Calculated properties

* As$_{2}$Ga$_{3}$P (I$\bar{4}$m2, tetragonal): r²SCAN volume 22.1 Å³ per atom
* Heusler CuNi$_{2}$Sn, ε_[111] = -2.4%, uniaxial: PET-MAD-S 1.6 (machine-learned potential) volume 12.8 Å³ per atom; vs expt.: unstrained CuNi2Sn (Fm-3m): volume 13.05 Å³/atom (diffraction)
* HoNi2Sb2 (P4/nmm, #129): GGA-PBE volume 19.4 Å³ per atom
* NiPd (P$\bar{3}$m1, trigonal): EAM (force field) volume 13.2 Å³ per atom
* ReSSe (P$\bar{3}$m1, trigonal): optB88-vdW volume 19.4 Å³ per atom
* Hg$_{4}$P$_{4}$PbSi (Amm2, orthorhombic), at 2 GPa: GGA-PBEsol volume 20.9 Å³ per atom
* CoGePd$_{5}$Si$_{2}$ (Amm2, orthorhombic), ε_[100] = -1%, uniaxial: GGA-PBEsol volume 13.7 Å³ per atom
* PbSTeZn (P4/mmm, tetragonal), at 1 GPa: GGA-PBEsol volume 24.4 Å³ per atom
* CsCl-type MnHg (Pm-3m), -3% biaxial strain in the (111) plane: GGA-PBE volume 17.4 Å³ per atom; vs expt.: unstrained MnHg (Pm-3m): volume 18.21 Å³/atom (diffraction)
* SnS (Pnma), +2% uniaxial strain along [001]: SevenNet-l3i5 (machine-learned potential) volume 25.6 Å³ per atom; vs expt.: unstrained SnS (Pnma): volume 24.19 Å³/atom (diffraction)
* KO$_{8}$Sn$_{3}$V (Cm, monoclinic): PBE+U volume 13.9 Å³ per atom
* As$_{2}$In$_{5}$PSb$_{2}$ (R3m, rhombohedral), under biaxial strain of +1% in the (0001) plane: MACE-MPA-0 (machine-learned potential) volume 31.9 Å³ per atom
* GaO$_{7}$ScSi$_{2}$ (C2, monoclinic): GGA-PBE volume 11.2 Å³ per atom
* hexagonal dinickel phosphide: SevenNet-0 (machine-learned potential) volume 11.1 Å³ per atom; vs expt.: volume 11.17 Å³/atom (diffraction)
* Au$_{2}$La$_{3}$LiO$_{6}$ (C2/m, monoclinic): MACE-MPA-0 (machine-learned potential) volume 19.2 Å³ per atom
* PbMg3S4 (R3m), at 3 GPa: GGA-PBE volume 24.4 Å³ per atom
* TiNiSi (F-43m): GGA-PBE volume 14.4 Å³ per atom; vs expt.: TiNiSi (Pnma): volume 13.19 Å³/atom (diffraction)
* BiCuLi$_{2}$ (Fm$\bar{3}$m, cubic), at 12 GPa: GGA-PBEsol volume 13.8 Å³ per atom
* 4H-carborundum, under biaxial strain of +2.4% in the (0001) plane: GFN1-xTB (tight binding) volume 11.7 Å³ per atom; vs expt.: unstrained SiC (51-layer polytype, R3m): volume 10.34 Å³/atom (diffraction)
* N$_{5}$Nb$_{2}$Ti$_{2}$V (I4mm, tetragonal), under biaxial strain of -1% in the (100) plane: BLYP volume 10.3 Å³ per atom
* TiTaMoCo9 (P4mm): EAM (force field) volume 12.4 Å³ per atom
* SnSi4C5 (P3m1): PET-OMat-S (machine-learned potential) volume 11.6 Å³ per atom
* ScLa2AlO6 (R3): SevenNet-l3i5 (machine-learned potential) volume 13.6 Å³ per atom
* Rb$_{4}$S$_{4}$V (P$\bar{4}$3m, cubic), under biaxial strain of -1% in the (110) plane: GGA-PBE volume 33.1 Å³ per atom
* TaCuAl (Amm2), at 6 GPa: PET-OMAD-S (machine-learned potential) volume 13.7 Å³ per atom
* ordered GaTe$_{0.5}$S$_{0.5}$ (Fmmm, orthorhombic): GGA-PBEsol volume 23.7 Å³ per atom
* cubic barium bismuth oxide (Fm$\bar{3}$m, cubic): GGA-PBEsol volume 16.6 Å³ per atom; vs expt.: volume 16.90 Å³/atom (diffraction)
* NiAs-type nickel bismuthide: r²SCAN volume 19.2 Å³ per atom
* As$_{3}$I$_{3}$Sb$_{4}$ (C2/m, monoclinic), under biaxial strain of -2% in the (001) plane: LDA volume 28.9 Å³ per atom
* ordered W$_{0.5}$Mo$_{0.5}$N (Pmm2, orthorhombic): SevenNet-0 (machine-learned potential) volume 10.4 Å³ per atom
* ordered Cs$_{0.5}$Rb$_{0.5}$H (P4/mmm, tetragonal): PET-OMat-S (machine-learned potential) volume 26.3 Å³ per atom
* AlGa$_{5}$N$_{6}$ (Cm, monoclinic), ε_[010] = -3.6%, uniaxial: GFN1-xTB (tight binding) volume 12.6 Å³ per atom